Calculated properties

Formula, Space group, Case, Theory, Calculated bandgap [eV], experiment
TiZr2TaSe8, C2/m, -1.5% biaxial strain in the (100) plane, DFT-PBEsol, 0.00, -
Rb2GeS3, C2/m, +4.5% (001) biaxial strain, HSE06@PBE, 3.38, -
AlIn6As7, I-4m2, uniaxial strain ε = -3% along [110], PBE+D4, 0.00, -
Ca3WO6 (tricalcium tungstate), R-3, -, PBE0@PBE, 5.94, "Ca3WO6 (P21/c): band gap = 3.6 eV (powder, diffuse reflectance)"